Simulation summary

| compound | symmetry | case | lab value | theory | cell volume per atom [Å3/atom] |
|---|---|---|---|---|---|
| C4Cl4S3 | P-1 | - | volume 21.18 Å³/atom (180 K, diffraction) | HSE06+D3 | 23 |
| D022 Pd3Ta | - | - | volume 15.01 Å³/atom (diffraction) | EAM (force field) | 16 |
| F6SrV | Fm-3m | - | - | DFT (PBEsol) | 19 |
| Ag2Cu3PdSn2 | Pm | - | - | DFT (PBEsol) | 16 |
| Ca3Ag3SbP2 | P-6 | - | - | PET-MAD-S 1.6 (machine-learned potential) | 22 |
| KNa2YCl6 | R3 | -1.5% biaxial strain in the (0001) plane | - | DFT (PBEsol) | 27 |
| CsLiS2Zn | I-4m2 | - | - | HSE06 hybrid DFT | 23 |
| Cd4Po2SSe | Fmm2 | - | - | PET-MAD-S 1.6 (machine-learned potential) | 32 |
| Ca3MgO | Pm-3m | - | - | MACE-MPA-0 (machine-learned potential) | 25 |
| Ca2ZnGe2O7 | P-421m | - | volume 13.66 Å³/atom (diffraction) | r2SCAN meta-GGA | 14 |
| Ga2PSb | P3m1 | - | - | HSE06 hybrid DFT | 25 |
| C6H6IP | P21/m | at 2 GPa | - | PET-OMat-S+D3(BJ) (machine-learned potential) | 11 |